First-principles data

Task: estimate the MACE-MPA-0 (machine-learned potential) result for Co3Pd (Pmmm, orthorhombic).
Answer: volume per atom 12 Å³/atom

Q: What does GGA-PBEsol give for Cu (Fm-3m)?
A: The volume per atom is 11 Å³/atom.
Experimentally, Cu (Fm-3m) has a volume of 11.81 Å³/atom (diffraction).

Q: What does GGA-PBEsol give for Sc2YAlAs4 (Pmmm, orthorhombic) (under an applied pressure of 5 GPa)?
A: The volume per atom is 19 Å³/atom.

Q: What does PW91 give for ScVPSb (P63mc, hexagonal) (under an applied pressure of 15 GPa)?
A: The volume per atom is 17 Å³/atom.

Q: What does SevenNet-0 (machine-learned potential) give for Sn2GeSiO8 (C2, monoclinic) ((100) biaxial strain, ε = +0.75%)?
A: The volume per atom is 18 Å³/atom.

Q: What does MACE-MPA-0 (machine-learned potential) give for LaCo2GeSi (I4mm, tetragonal) ((110) biaxial strain, ε = -2.25%)?
A: The volume per atom is 16 Å³/atom.

Task: estimate the PET-MAD-S 1.6+D3(BJ) (machine-learned potential) result for α-gallium(III) fluoride.
Answer: volume per atom 11 Å³/atom
Measurements on it find a volume of 11.77 Å³/atom (293 K, diffraction).

Q: What does PET-OMat-S (machine-learned potential) give for Ga4AlAs5 (I-4)?
A: The volume per atom is 24 Å³/atom.